## BaMg2Ge2 [I4/mmm], (100) surface, 6.9 Å film
HSE03+SOC results
calculated electronic band gap: 0.00 eV

## La4Br5Cl [C2/m, No. 12], (010) surface plane, 4.0 Å film
WC results
calculated electronic band gap: 0.52 eV

## Hg4MgSe5 [I-4m2, No. 119]
GGA-PBEsol results
calculated electronic band gap: 0.00 eV

## AlCu2Co2 [R-3m, No. 166], (10-11) surface plane, 4.4 Å film
HSE results
calculated electronic band gap: 0.00 eV

## CdZn2S3 [R3m], (11-20) surface, 7.8 Å film
HSE results
calculated electronic band gap: 3.28 eV

## VAgK2S4 [Fddd, No. 70], (010) surface plane, 16.1 Å film
HSE results
calculated electronic band gap: 1.75 eV

## Sc5AsSe4 [Immm, No. 71], (100) surface plane, 7.6 Å film
HSE results
calculated electronic band gap: 0.00 eV

## YTaN2 [Pnma], (010) surface, 8.0 Å film
HSE12s+SOC results
calculated electronic band gap: 0.00 eV

## AuTi, slab model of the (100) surface, about 14 Å thick
HSE12s results
calculated electronic band gap: 0.00 eV

## CuIr2O6 [P42/mnm, No. 136], (100) surface plane, 8.9 Å film
HISS results
calculated electronic band gap: 0.00 eV

## Zn2AgY3Mg3 [P-62m, No. 189], (10-10) surface plane, 12.9 Å film
GGA-PBEsol results
calculated electronic band gap: 0.00 eV

## AuMgP [P3m1, No. 156], (11-20) surface plane, 10.3 Å film
HSE results
calculated electronic band gap: 0.54 eV

## NiMo2W3 [Amm2, No. 38], (010) surface plane, 9.7 Å film
LDA results
calculated electronic band gap: 0.00 eV

## ZrHg3Se2Br6 [P21/c, No. 14]
GGA-PBEsol results
calculated electronic band gap: 2.01 eV

## SrSn4 [Cmcm]
EV93 results
calculated electronic band gap: 0.00 eV
experiment: band gap = 0 eV (a metal, no gap)

## LiCd2ScTe4 [Fmm2]
r2SCANh results
calculated electronic band gap: 2.55 eV